Calculated properties

1. (010)-oriented BaLaBi surface (Imm2), film thickness 5.2 Å: DFT-PBE ionization potential 2.42 eV
2. HfSSe (P-3m1), sheet, 3 layers: DFT (LDA) ionization potential 5.88 eV
3. Al5N3As2 (I-4m2), (100) surface, 7.1 Å film: vdW-DF ionization potential 3.86 eV
4. (0001)-oriented 1T-Li2MnO2 surface, film thickness 10.5 Å: DFT-PBEsol ionization potential 1.75 eV
5. (100)-oriented ordered Hf0.5Ti0.5O2 surface (I-4m2), film thickness 3.9 Å: rSCAN ionization potential 7.57 eV
6. 3R-WS2 (R3m), two-dimensional structure, 2-layer slab: rev-vdW-DF2 (remark: doubtful) ionization potential 5.45 eV [lab value: WS2 (R3m): ionisation energy 5.74 eV (film, 1 layer)]
7. zinc-blende GaAs (F-43m), (110) surface, 18.3 Å film: HSE06@PBE ionization potential 5.24 eV [lab value: ionisation energy 5.56 eV ((110) face)]
8. VN (P63mc), (11-20) surface, 5.9 Å film: DFT-PBE ionization potential 4.43 eV
9. (0001)-oriented α-Ga2O3 surface, film thickness 6.7 Å: DFT-PBE ionization potential 7.17 eV
10. monoclinic InSe, two-dimensional structure, 3-layer slab: PBE0@PBE ionization potential 6.11 eV
11. WSeTe (P63mc), two-dimensional structure, 1 ML: PBE+D3(BJ) (remark: doubtful) ionization potential 4.55 eV
12. ZrTiO4 (Pmc21), (110) surface, 10.8 Å film: RPBE ionization potential 7.14 eV
13. 6H-PbI2 (P3m1), sheet, 2 layers: HSE06@PBE ionization potential 6.68 eV
14. AlBP2, two-dimensional structure: SCAN ionization potential 5.46 eV
15. (111)-oriented vacancy-ordered double perovskite Cs2PbCl6 surface, film thickness 12.5 Å: DFT-PBE ionization potential 6.96 eV
16. (11-20)-oriented 3R-AgInO2 surface, film thickness 4.9 Å: DFT-PBEsol ionization potential 5.15 eV
17. (110)-oriented MgCO3 surface (Pnma), film thickness 4.7 Å: DFT-PBE ionization potential 6.72 eV
18. (0001)-oriented corundum-type In2O3 surface, film thickness 9.8 Å: DFT-PBE ionization potential 6.42 eV [lab value: In2O3 (Ia-3): ionisation energy 8.15 eV]
19. ordered SnS0.5Se0.5 (Pmc21), two-dimensional structure, 2-layer slab: DFT-r2SCAN (remark: doubtful) ionization potential 4.61 eV
20. (0001)-oriented alpha-quartz SiO2 surface (P3121), film thickness 7.4 Å: DFT-PBE ionization potential 8.45 eV [lab value: SiO2 (amorphous): ionisation energy 9.4 eV]
21. (010)-oriented ScIn2Cu3O6 surface (C2/m), film thickness 4.9 Å: r²SCAN+D3(BJ)-ATM ionization potential 4.55 eV
22. 3R-MoS2 (R3m), sheet, 2 layers: PBE+D3(BJ) (remark: doubtful) ionization potential 5.33 eV [lab value: MoS2 (2H monolayer, P63/mmc): ionisation energy 6.02 eV (monolayer, UPS)]
23. pyrite-type CdSe2 (Pa-3), (001) surface, 13.5 Å film: DFT-PBE ionization potential 4.96 eV
24. GeBi2Te4 (R-3m), sheet, 1 layer: DFT-PBEsol ionization potential 5.23 eV
25. Ga2SeS, sheet: DFT (LDA) (remark: doubtful) ionization potential 6.26 eV
26. HfVO4 (Pc), (010) surface, 14.8 Å film: PW91 ionization potential 4.65 eV
27. (001)-oriented NaBiO2 surface (C2/c), film thickness 9.6 Å: DFT-PBE ionization potential 4.54 eV
28. Pb4S3O, two-dimensional structure: SCAN ionization potential 4.06 eV
29. (11-20)-oriented SnSi2Ge3 surface (P3m1), 6.1 Å thick hydrogen-passivated film: revPBE ionization potential 4.58 eV
30. Sn3SeTe2 (P-3m1), (10-10) surface, 11.3 Å film: DFT-PBEsol ionization potential 4.34 eV
31. (11-20)-oriented AlBN2 surface (P3m1), film thickness 8.6 Å: LAK ionization potential 5.32 eV
32. (100)-oriented orthorhombic Cu2GeSe3 surface (Imm2), film thickness 4.0 Å: DFT-PBE ionization potential 4.79 eV